DFT results

[PET-OMat-S (machine-learned potential)] ScIn2Al2N5 (R3m): atomic volume = 13.6 Å³/atom
[CHGNet 0.3.0 (machine-learned potential)] Ni3Fe (#139): atomic volume = 11.0 Å³/atom [lab value: Ni3Fe (Pm-3m): volume 11.14 Å³/atom (diffraction)]
[DFT-r2SCAN] wolframite indium orthotantalate, +1% (010) biaxial strain: atomic volume = 12.3 Å³/atom [lab value: unstrained InTaO4 (P2/c): volume 11.98 Å³/atom (diffraction)]
[DFT-r2SCAN] tin monocarbide (#156): atomic volume = 16.1 Å³/atom
[mBEEF] SrAuTeF (#129): atomic volume = 22.4 Å³/atom
[AM05] elemental tantalum (#227): atomic volume = 18.2 Å³/atom [lab value: Ta (P-421m): volume 18.34 Å³/atom (diffraction)]
[MACE-MPA-0 (machine-learned potential)] AgAl2Se4 (#111): atomic volume = 26.3 Å³/atom
[PBE0] InGaSTe (#46), under 3 GPa: atomic volume = 25.0 Å³/atom
[DFT-PBEsol] Ca2ZnWO6 (#146): atomic volume = 11.9 Å³/atom
[MACE-MPA-0 (machine-learned potential)] Pt4Ag2Se3S3 (#156): atomic volume = 20.2 Å³/atom
[N12] PdNiCuSn (#47): atomic volume = 14.1 Å³/atom
[rev-vdW-DF2] SnZnHf2O6 (R3): atomic volume = 15.5 Å³/atom
[DFT-PBEsol] Ti6Al2O (#164): atomic volume = 14.7 Å³/atom
[DFT-PBEsol] Rh7Cd (#225): atomic volume = 14.1 Å³/atom
[DFT (LDA)] Ca5PdAg4 (#123), under uniaxial strain of -0.5% in the [100] direction: atomic volume = 22.1 Å³/atom
[SOGGA] ZrTiSi2Se2 (#99): atomic volume = 16.7 Å³/atom
[DFT-PBEsol] ordered Sr1.5Ca1.5Si5 (#5): atomic volume = 22.0 Å³/atom
[PET-OMat-S (machine-learned potential)] W6Ni7 (#166), +1.5% (0001) biaxial strain: atomic volume = 13.2 Å³/atom
[DFT-HSE06] K2CdSiTe4 (#42), +1.5% (010) biaxial strain: atomic volume = 34.5 Å³/atom
[DFT-r2SCAN] Pt3Ni5Ge3Si5 (#8), under 6 GPa: atomic volume = 13.2 Å³/atom
[PET-OMAD-S (machine-learned potential)] Sr2HgAsSb (#36), +1% (001) biaxial strain: atomic volume = 30.5 Å³/atom
[SevenNet-l3i5 (machine-learned potential)] W5Mo4Fe (#123): atomic volume = 15.5 Å³/atom
[DFT-PBEsol] vanadium(IV) oxide (#205): atomic volume = 8.9 Å³/atom [lab value: VO2 (P21/c): volume 9.84 Å³/atom (diffraction)]
[DFT-PBEsol] zinc monoselenide (#160): atomic volume = 22.4 Å³/atom [lab value: ZnSe (F-43m): volume 22.76 Å³/atom (diffraction)]
[SCAN] Pt2NiGa (#123): atomic volume = 13.3 Å³/atom
[GFN1-xTB (tight binding)] Ga8P4As3Sb (#156): atomic volume = 23.8 Å³/atom
[DFT-PBEsol] nickel titanium trioxide (#155), R32 atomic arrangement with 75% mixed pairs: atomic volume = 9.8 Å³/atom [lab value: NiTiO3 (R-3): volume 10.11 Å³/atom (diffraction)]
[r2SCAN+D3(BJ)] AlGa3S4Br4 (#8): atomic volume = 25.6 Å³/atom
[WC] cobalt digermanide (#139): atomic volume = 14.1 Å³/atom
[DFT-r2SCAN] Nb7C2N5 (#71), -1% (010) biaxial strain: atomic volume = 10.7 Å³/atom
[DFT-r2SCAN] B11 TiAu, -1.5% (110) biaxial strain: atomic volume = 16.5 Å³/atom [lab value: unstrained TiAu (Pm-3m): volume 17.23 Å³/atom (diffraction)]
[DFT-PBEsol] cubic perovskite SrNbO3, -0.8% (111) biaxial strain: atomic volume = 12.9 Å³/atom [lab value: unstrained SrNbO3 (Pnma): volume 13.07 Å³/atom (diffraction)]